DFT results

Cs5CuAs2 in R-3m, Rb substituting for Cs (14-fold site), 1 in 20 by hybrid DFT (HSE06) (remark: doubtful) → calculated widest gap near the Fermi level 1.272 eV, calculated gap between filled and empty levels 1.272 eV
SrSnS3 in #63, As incorporated on the S sublattice (As_S) (5-fold site), 1-in-18 replacement by CAM-B3LYP → calculated widest gap near the Fermi level 3.406 eV, calculated gap between filled and empty levels 3.406 eV, net spin moment of the cell 1 μB, largest spin moment on one atom 0.547 μB
monoclinic WO3 in P21/c, Sn substituting for W (site 1 of 2), 1 in 8 by hybrid DFT (HSE06) (remark: doubtful: a hybrid seldom loses a moment, so this one has probably kept a false state from its start) → calculated widest gap near the Fermi level 2.217 eV, calculated gap between filled and empty levels 0.000 eV, net spin moment of the cell 0.001 μB, largest spin moment on one atom 0.105 μB; vs expt.: undoped WO3 (P21/c): band gap = 2.7 eV
cinnabar HgTe by DFT (r2SCAN) → calculated widest gap near the Fermi level 0.952 eV, calculated gap between filled and empty levels 0.952 eV; vs expt.: HgTe (zincblende, F-43m): band gap = 0.0 eV (298 K, zero-gap, direct)
ordered AlP0.5Sb0.5 in #122 by GW (G0W0 from r2SCAN) → calculated widest gap near the Fermi level 1.728 eV, calculated gap between filled and empty levels 1.728 eV
α-PbO2-type GeO2 in #60, B incorporated on the Ge sublattice (B_Ge), 1-in-8 replacement by hybrid DFT (HSE06) → calculated widest gap near the Fermi level 1.937 eV, calculated gap between filled and empty levels 1.857 eV, net spin moment of the cell 1 μB, largest spin moment on one atom 0.628 μB; vs expt.: undoped GeO2 (rutile, P42/mnm): band gap = 4.6 eV
Ag3TiF7 in #160 by RS-DDH → calculated widest gap near the Fermi level 4.520 eV, calculated gap between filled and empty levels 4.520 eV
Ga2AlAsSe3 in #8, Hg incorporated on the Al sublattice (Hg_Al), 1-in-6 replacement by hybrid DFT (HSE06) (remark: doubtful: the run may have ended in a false, metastable or unconverged electronic or spin state) → calculated widest gap near the Fermi level 0.949 eV, largest spin moment on one atom 0.160 μB
hexagonal Ga2S3, Pb incorporated on the Ga sublattice (Pb_Ga) (site 2 of 2), 1-in-12 replacement by hybrid DFT (HSE06) → calculated widest gap near the Fermi level 1.645 eV, calculated gap between filled and empty levels 0.705 eV, net spin moment of the cell 1 μB, largest spin moment on one atom 0.247 μB; vs expt.: undoped Ga2S3 (Cc): band gap = 3.2 eV
Cu2B2S3Se in C2, Pd substituting for Cu, 1 in 8 by optPBE-vdW (remark: doubtful: the moment doesn't fit the electron count, so bands are partly filled on this k-mesh) → calculated widest gap near the Fermi level 1.173 eV, calculated gap between filled and empty levels 0.000 eV
SrB2MnO6 in #148 by HISS → calculated widest gap near the Fermi level 4.331 eV, calculated gap between filled and empty levels 4.331 eV, largest spin moment on one atom 2.811 μB
Ga2AlN3 in #6 by DFT (LDA) → calculated widest gap near the Fermi level 2.563 eV, calculated gap between filled and empty levels 2.563 eV; vs expt.: Ga2AlN3 (alloy, P63mc): band gap = 4.09 eV (film, photoluminescence peak)
Ba2ZrTiO6 in P4mm, neutral O vacancy (next to 1 Ti and 1 Zr), 30-atom cell by hybrid DFT (HSE06) (remark: doubtful: the moment doesn't fit the electron count, so bands are partly filled on this k-mesh) → calculated widest gap near the Fermi level 2.693 eV, calculated gap between filled and empty levels 0.000 eV, net spin moment of the cell 1.5 μB, largest spin moment on one atom 0.249 μB; vs expt.: undoped Ba2ZrTiO6 (alloy, Pm-3m): band gap = 3.3 eV (diffuse reflectance)
BaCuAs in #198 by HSE12+SOC → calculated widest gap near the Fermi level 1.588 eV, calculated gap between filled and empty levels 1.588 eV
Hg3AsS4Br in P63mc, In substituting for Hg, 1 in 12 by PBEsol+D3(BJ) → calculated widest gap near the Fermi level 1.149 eV, calculated gap between filled and empty levels 0.000 eV; vs expt.: Hg3AsS4Br (P63mc): optical gap = 2.43 eV (taken as an indirect gap, at room temperature, from a Tauc plot of absorption, on a single crystal)
SrPtH4 in #71 by HSE12s → calculated widest gap near the Fermi level 2.469 eV, calculated gap between filled and empty levels 2.469 eV
SrSnO3 in R-3c, Pb substituting for Sn, 1 in 8 by DFT (r2SCAN) → calculated widest gap near the Fermi level 2.138 eV, calculated gap between filled and empty levels 2.138 eV; vs expt.: undoped SrSnO3 (Pnma): band gap = 3.93 eV
InGa3Al3Sb7 in #44 by hybrid DFT (HSE06) → calculated widest gap near the Fermi level 1.089 eV, calculated gap between filled and empty levels 1.089 eV
ordered Ga1.5Al0.5Se0.5Te2.5 in #8, Sb incorporated on the Se sublattice (Sb_Se), 1-in-5 replacement by EV93 → calculated widest gap near the Fermi level 0.649 eV, calculated gap between filled and empty levels 0.649 eV
ordered Ga0.5Al0.5As0.25Sb0.75 in #6 by hybrid DFT (HSE06) → calculated widest gap near the Fermi level 1.060 eV, calculated gap between filled and empty levels 1.060 eV
MgCN2 in #62, P incorporated on the N sublattice (P_N) (site 2 of 2), 1-in-16 replacement by hybrid DFT (HSE06) → calculated widest gap near the Fermi level 3.952 eV, calculated gap between filled and empty levels 3.952 eV
Sr2LaTaO6 in P21/c, Ba substituting for La, 1 in 4 by DD-PBE0 → calculated widest gap near the Fermi level 4.755 eV, calculated gap between filled and empty levels 0.997 eV, net spin moment of the cell 1 μB, largest spin moment on one atom 0.261 μB
Sn3O4 in #14, Sb incorporated on the Sn sublattice (Sb_Sn) (3-fold site), 1-in-12 replacement by r2SCAN+rVV10 → calculated widest gap near the Fermi level 1.207 eV, calculated gap between filled and empty levels 0.000 eV; vs expt.: Sn3O4 (P21/c): band gap = 2.46 eV (powder, nanostructure, UV-vis diffuse reflectance)
In2Al5P2As5 in #160, S incorporated on the P sublattice (S_P) (next to 1 Al and 3 In), 12.5% S-doped by DFT-PBEsol → calculated widest gap near the Fermi level 0.613 eV, calculated gap between filled and empty levels 0.000 eV
BaScAuS3 in #63, neutral native S interstitial (S_i), calculated in a cell of 36 atoms by GW (G0W0 from r2SCAN) → calculated widest gap near the Fermi level 2.335 eV, calculated gap between filled and empty levels 2.335 eV
AsNbO4 in #7, neutral O monovacancy (V_O) (site 1 of 4), calculated in a cell of 24 atoms by DD-r2SCANH → calculated widest gap near the Fermi level 2.381 eV, calculated gap between filled and empty levels 2.381 eV
Ba2CaPd3O6 in #69, Bi incorporated on the Pd sublattice (Bi_Pd) (site 2 of 2), 1-in-6 replacement by GW (G0W0 from r2SCAN) (remark: doubtful) → calculated widest gap near the Fermi level 0.848 eV
Cs5CuBi2 in #166, neutral Cs monovacancy (V_Cs) (14-fold site), calculated in a cell of 32 atoms by DFT (r2SCAN) → calculated widest gap near the Fermi level 0.846 eV, calculated gap between filled and empty levels 0.000 eV
Ag2ZnSnS4 in I-42m by DD-RSH-CAM → calculated widest gap near the Fermi level 1.718 eV, calculated gap between filled and empty levels 1.718 eV
ordered Cd0.625Zn0.375S0.375Se0.625 in #156, Ga incorporated on the Cd sublattice (Ga_Cd) (site 1 of 5), 20% Ga-doped by hybrid DFT (HSE06) → calculated widest gap near the Fermi level 0.210 eV, calculated gap between filled and empty levels 0.000 eV
ZnTe in #166 by vdW-DF3-opt2 → calculated widest gap near the Fermi level 0.653 eV, calculated gap between filled and empty levels 0.653 eV; vs expt.: ZnTe (sphalerite, F-43m): band gap = 2.25 eV (at Γ)
Cd4Zn2S5Te in Cm by r2SCAN+D3(BJ)-ATM → calculated widest gap near the Fermi level 0.767 eV, calculated gap between filled and empty levels 0.767 eV